DFT results

Hf2ZrNbO8 (P-4m2), +1.5% uniaxial strain along [110] by DFT (r2SCAN) -> cell length a 3.587 angstrom, lattice parameter c 10.28 angstrom, theoretical density 8.400 g cm⁻³, average nearest-neighbor distance ⟨dNN⟩ 2.057 angstrom, minimum first-shell distance around Zr 2.071 angstrom, longest Zr–X distance (X = first-shell neighbor) 2.071 angstrom
VNbS4 (Pmma, no. 51) by DFT (r2SCAN) -> E_f -0.8 eV per atom
ReVS2Se2 (P3m1, no. 156), at a pressure of 1.5 GPa by rVV10 -> calculated band gap Eg 0.0 eV
AuGaAl (F-43m, no. 216) by DFT-PBEsol (remark: without LO-TO splitting) -> top zone-centre optical mode 233 cm^-1
BaAlSiH (P3m1, no. 156), biaxial ε∥ = -0.5%, (0001) plane by DFT (LDA) -> conduction-band effective mass 0.25 m_0
Ni2AsSb (P-6m2), at 8 GPa by DFT-PBE -> volume 15 Å³ per atom
EuPd2 (Fd-3m, no. 227) by PET-OMat-S (machine-learned potential) -> volume 20 Å³ per atom
W3S5Te, sheet by DFT-PBEsol (remark: doubtful) -> ionisation energy 5.1 eV
FeRhAl2 (Fm-3m, no. 225), at the lattice parameters of LiRhAl2 by DFT-PBE -> ⟨vF⟩ 3.409 10⁵ m/s, arithmetic mean of the Voigt and Reuss shear moduli 82.48 GPa, Young's modulus E in the Hill approximation 201.3 GPa, C11 212.3 GPa, C12 73.64 GPa, C44 92.63 GPa
CoNi2Si (Fm-3m) by DFT (r2SCAN) -> near-Fermi-level density of states (DOS, window half-width ≈ 0.2 eV) 1.287 states/eV per atom, ⟨vF⟩ 2.199 10⁵ m/s, spin polarization ratio near the Fermi energy -65.12 %, maximum site-projected spin moment 1.721 μB
MoAl5 (P6_322, no. 182) by DFT-PBEsol -> E_f -0.2 eV per atom
TaOS (Pmn21), at 6 GPa by PET-OMat-S (machine-learned potential) -> volume 15 Å³ per atom
B1 silver bromide, at a pressure of 3 GPa by HSE06@PBE -> calculated band gap Eg 1.9 eV; vs observed: AgBr (Fm-3m) at ambient pressure: band gap = 2.5 eV (powder, UV-vis diffuse reflectance)
simple cubic arsenic by PET-OMAD-S (machine-learned potential) (remark: doubtful: it includes the strain energy of another functional's geometry) -> energy relative to the Cmce phase 43.39 meV atom⁻¹
Pb2GaSbO6 (P4/mmm) by DFT-PBE -> E_f -1.3 eV per atom
Na2Ca3Te4 (P-43m, no. 215) by DFT (LDA) (remark: without LO-TO splitting) -> top zone-centre optical mode 234 cm^-1